Computed values

crystal  space group  case  method  remark  result  measured
Ta2Pd  #129  sheared by +2.25% between the [001] and [100] axes  PET-OMAD-S (machine-learned potential)  without LO-TO splitting  highest optical phonon frequency at Γ 189 cm-1  -
In5Sb3S3  #25  -  CAM-B3LYP  -  theoretical smallest direct gap 2.841 eV  -
Rb3HCl2  #164  -  r²SCAN  without LO-TO splitting  highest optical phonon frequency at Γ 598 cm-1  -
moganite (silicon dioxide)  -  biaxially strained by +1.5% in the (010) plane, cell otherwise fixed  r²SCAN  without LO-TO splitting  highest optical phonon frequency at Γ 1205 cm-1  unstrained SiO2 (P42/mnm): highest zone-centre phonon = 966.2 cm⁻¹ (Raman)
Cu3SbS4  #215  -  r²SCAN+D4  -  theoretical E_gap 0.00 eV  Cu3SbS4 (tetragonal famatinite, I-42m): band gap = 0.9 eV (ceramic, 300 K, diffuse reflectance)
TiS2 (titanium(IV) sulfide)  #136  -  HISS  without LO-TO splitting  highest optical phonon frequency at Γ 428 cm-1  -
Nb3SeS5  R3  -  r²SCAN+D3(BJ)  -  density of states N(E) averaged over approximately EF ± 0.2 eV 0.603 states/eV per atom  -
chalcopyrite zinc germanium diarsenide  -  -2% uniaxial strain parallel to [100]  HSE06  -  atomic volume 22.6 Å³/atom  unstrained ZnGeAs2 (I-42d): volume = 22.40 Å³/atom (diffraction)
TiMo4Al3  I4/mmm  -  HSE06  without LO-TO splitting  highest optical phonon frequency at Γ 382 cm-1  -
Al5PSb4  #160  -  HSE06  doubtful: it includes the strain energy of another functional's geometry  formation enthalpy -0.32 eV/atom  -
CoS (cobalt monosulfide)  #129  -  r²SCAN+D3(BJ)  -  atomic volume 15.6 Å³/atom  CoS (P63/mmc): volume = 12.66 Å³/atom (diffraction)
Ti3B2  #127  -  r²SCAN  -  atomic volume 11.7 Å³/atom  -